Simulation summary

With r²SCAN, we obtain for monoclinic TaNiSr2O6 (C2/m) a volume of 12.9 Å³/atom.
Calculations on CaTa2O6 (Pmc21) with HSE06 yield a computed least direct gap of 4.57 eV.
Calculations on cubic AlFeAc2O6 (Fm-3m) with r²SCAN+U, Reuss's bound at 300 K yield a Reuss bulk modulus at 300 K by r2SCAN+U of 183.4 GPa.
Calculations on RbFeMo2O8 (P-3m1) with r²SCAN+U (remark: the magnetic order is undecided) yield a largest atomic moment of 4.05 μB, a magnetisation of 0.00 T and a lead of parallel spins over the best other order of 0.0 meV per magnetic atom. Experimentally, RbFeMo2O8 (P-3) has an ordered moment of 3.9 μB (for Fe, 2 K, neutron diffraction).
Calculations on rhombohedral TlCsO2 (R-3m) with an optimally tuned hybrid with spin-orbit coupling yield a computed band gap of 2.48 eV.
Calculations on HfZrO4 (Pm) with r²SCAN yield a density of 8.19 g/cm³, an energy above competing phases of 37 meV/atom and a cohesive energy of 7.64 eV/atom.
Calculations on rhombohedral KFeC3N3 (R3m) with r²SCAN yield a formation energy of -0.16 eV/atom.
Calculations on monoclinic RhNiF7 (C2/m) with r²SCAN+U yield a formation energy of -1.78 eV/atom.
Calculations on triclinic Mn3NiLa4O12 (P-1) with r²SCAN+rVV10 yield a largest atomic moment of 3.35 μB, a magnetisation of 0.65 T, a size of the spin polarisation at Fermi level of 100 % and a lead of parallel spins over the best other order of 17 meV per magnetic atom.
With r²SCAN+rVV10, we obtain for rhombohedral KVB2O6 (R-3) a volume of 11.4 Å³/atom.
Calculations on tetragonal WLaBaLiO6 (I-4) with r²SCAN yield a magnetic moment of 0.00 μB/atom.
Calculations on Dy2PdPt3In2 (R3m) with PBE (remark: 4f moments left out) yield a magnetic moment of 0.00 μB/atom.
With r²SCAN+U, we obtain for monoclinic Mn2NiF6 (C2/c) a largest atomic moment of 4.23 μB, a magnetisation of 0.00 T and a lead of parallel spins over the best other order of -16 meV per magnetic atom.
Calculations on Sr(OH)2 (Cmc21) with r²SCAN+rVV10 yield a magnetic moment of 0.00 μB/atom.
Calculations on BaAs2P (C2/m) with r²SCAN+rVV10 yield a formation energy of -0.80 eV/atom.
Calculations on monoclinic CuOHCl (P2_1) with r²SCAN+rVV10 yield a formation energy of -0.88 eV/atom.